Simulation summary

crystal  symmetry  case  theory  remark  result  observed
CdHgZn2Se4  P3m1  pressure: 2 GPa  DFT (PBEsol)  -  lowest Γ-point phonon frequency excluding acoustic modes (imaginary reported as negative) 16.85 cm^-1  -
Cd2Si2P3As  C2  -  DFT (PBEsol)  -  conduction-band effective mass 0.34 m_0  -
2H-BaNiO3  P63/mmc  [0001] axis strained by -3%, remaining dimensions unchanged  r2SCAN+rVV10  -  E_strained − E_unstrained 10.98 meV/atom; uniaxial stress (+ tensile, − compressive) -9.280 GPa  -
Nb4Rh4Sn3Sb  P-43m  -  DFT-LDA  -  average volume per atom 19.0 Å³/atom  -
La4Sc  R-3m  pressure: 2 GPa  r2SCAN meta-GGA  -  average volume per atom 32.0 Å³/atom  -
IrSbP  P21/c  -3% (001) biaxial strain  DFT (PBEsol)  doubtful  static dielectric constant 26.4  -
CaLaIrRuSn2  Pmm2  -  PET-MAD-S 1.6 (machine-learned potential)  -  average volume per atom 24.3 Å³/atom  -
NiAs-type MgTe  P63/mmc  -  AM05  without LO-TO splitting  highest phonon wavenumber at q = 0 (without LO–TO splitting) 304 cm^-1  -
ZrGeO4  Cmmm  -1.5% (001) biaxial strain  r2SCAN meta-GGA  -  longest Zr–neighbour distance in the first coordination sphere 2.085 Å; strain along the (001) plane normal 1.070 %  -
Cd2Sn2S3Se  Cm  cell parameters taken from Sn2Pb2S3Se  HSE06 hybrid DFT  -  computed band gap 1.04 eV  -
double perovskite LiLa2RuO6  -  -  AM05  not the ground state  maximum site-projected spin moment 1.420 Bohr magnetons  ordered moment = 2.2 μB (for Ru, give or take 0.2, by neutron diffraction)
La2CuGeAl6  P4mm  -  LAK  -  enthalpy of formation -0.45 eV per atom  -